First-principles data

Crystal; Space group; Theory; Mean atomic volume [A^3/atom]; experiment
YAl3O6; R3; AM05; 9.7; -
wurtzite MgTe; P63mc; PET-OMAD-S (machine-learned potential); 33.3; volume = 32.42 Å³/atom (diffraction)
C54 titanium disilicide; Fddd; PBEsol; 13.8; volume = 14.14 Å³/atom (diffraction)
orthorhombic NiPtFe2; Pmmm; EAM (force field); 11.8; -
orthorhombic TiSnSrBaO6; Pmmm; rigid-ion Morse (force field); 13.1; -
L12 ScPd3; Pm-3m; PBEsol; 15.3; volume = 15.50 Å³/atom (diffraction)
GeSc2SeTeS2; Imm2; PET-OMAD-S (machine-learned potential); 22.7; -
monoclinic YNbO4 (yttrium orthoniobate); P2/c; PBEsol; 12.0; YNbO4 (C2/c): volume = 12.36 Å³/atom (diffraction)
cubic Cd4TeS3; P-43m; PBEsol; 27.0; -
Ti2S3Se; Cm; PBE+D3(BJ); 18.8; -
tetragonal BiSbV2O8; P422; PBE+U; 12.7; -
tetragonal GaInTe5; I-4; PET-MAD-S 1.6 (machine-learned potential); 34.2; -